| Formula | Symmetry | System | Theory | Remark | Result | observed |
|---|---|---|---|---|---|---|
| tetragonal Br2ORb4 | I4/mmm | - | DFT-r2SCAN | - | lowest optical phonon at the zone centre (negative if imaginary) 27.60 cm⁻¹ | - |
| orthorhombic BiCu2In | Pmmn | - | WC | - | formation energy 0.14 eV per atom | - |
| monoclinic Li2Se4SnTh | P2/m | - | DFT-HSE06 | - | computed band gap 1.32 eV | - |
| MgHg5Se4Te2 | P31m | - | PET-OMat-S+D3(BJ) (machine-learned potential) | - | elastic constant C44 9.66 GPa; Poisson's ratio (Hill average) 0.379; longitudinal speed of sound in a polycrystal 2.874 km/s; transverse speed of sound in a polycrystal 1.268 km/s; elastic Debye temperature 136.1 K | - |
| trigonal PtRh2W3 | P3m1 | - | DFT-r2SCAN | - | resistivity times mean free path, ρλ (along c) 18.62 10⁻¹⁶ Ω m² | - |
| monoclinic BiBrS | P2_1/m | +1.6% biaxial strain in the (100) plane | DFT (LDA) | - | energy relative to the unstrained cell 1.627 meV/atom; mean in-plane stress, positive in tension 0.582 GPa | - |
| trigonal ordered Sc0.25Al0.75N | P3m1 | - | PBEsol on HSE06 bands with spin–orbit coupling | - | electron mobility at 300 K (mean over directions) 42.74 cm²/(V s); electron mobility at 300 K (in the basal plane) 64.01 cm²/(V s); electron mobility at 300 K (along c) 0.192 cm²/(V s); electron mobility at 300 K (in the strained plane, on average) 64.01 cm²/(V s); electron mobility at 300 K (normal to the strained plane) 0.192 cm²/(V s); hole mobility at 300 K (mean over directions) 45.32 cm²/(V s) | - |
| tetragonal Cu2SrTe2 | I4/mmm | -2.4% uniaxial strain along [100] | DFT-PBEsol | - | volume 23.1 Å³ per atom | - |
| trigonal Ge3S5Se | P3m1 | on the lattice of Pt3SeS5 | DFT-r2SCAN | - | density of states within about 0.2 eV of the Fermi level 0.073 states/eV per atom | - |
| hexagonal GeZr | P6_3/mmc | - | rSCAN | - | density of states within about 0.2 eV of the Fermi level 0.158 states/eV per atom; mean Fermi velocity 5.335 10⁵ m/s | - |
| PtNiS4 | P2/m | - | HSE06+D3(BJ) | - | formation energy -0.46 eV per atom | - |
| tetragonal BaSe3 | P-42_1m | - | sX-LDA | - | computed smallest direct gap 1.625 eV | smallest direct gap = 1.7 eV (powder, optical absorption edge) |
| MgCu2SiTe4 | I-42m | - | OFR2 | - | formation energy -0.29 eV per atom | - |
| monoclinic AlGaS3 | Cc | +1.5% uniaxial strain along [001], other dimensions held | DFT-PBEsol | - | lowest optical phonon at the zone centre (negative if imaginary) 73.59 cm⁻¹; mean electronic relative permittivity 5.626; long-wavelength refractive index (mean over directions) 2.372 | - |
| monoclinic GaRb2Se6Tl | Cm | on the lattice of K2TlGaSe6 | HISS | - | computed band gap 0.95 eV | - |
| tetragonal Br5FHfRb2 | I4mm | - | r²SCAN+D3(BJ) | - | formation energy -2.32 eV per atom | - |
| orthorhombic LiP3Si2 | Imm2 | - | DFT-HSE06 | - | volume 18.9 Å³ per atom | - |
| WIr2Rh | Cmcm | - | optB88-vdW | doubtful: it includes the strain energy of another functional's geometry | formation energy -0.33 eV per atom | - |
| TaRuCoMg | F-43m | - | DFT-PBEsol | - | lowest optical phonon at the zone centre (negative if imaginary) 175.1 cm⁻¹ | - |
| trigonal Al3Cu2 | P-3m1 | - | DFT (LDA) | - | density of states within about 0.2 eV of the Fermi level 0.258 states/eV per atom | - |
| Li10N3Br | P-6m2 | +2% biaxial strain in the (0001) plane | DSH | - | computed smallest direct gap 3.499 eV | - |
| cubic Ba2InO6Ta | Fm-3m | - | DFT-PBEsol | - | volume 14.1 Å³ per atom | - |
| tetragonal InRuSc2 | P4/mmm | at 3 GPa | DFT-PBEsol | - | density of states within about 0.2 eV of the Fermi level 0.361 states/eV per atom; mean Fermi velocity 5.409 10⁵ m/s | - |
| hexagonal Ge3Ir2Ti3 | P-62m | - | optB88-vdW | doubtful: it includes the strain energy of another functional's geometry | formation energy -0.55 eV per atom | - |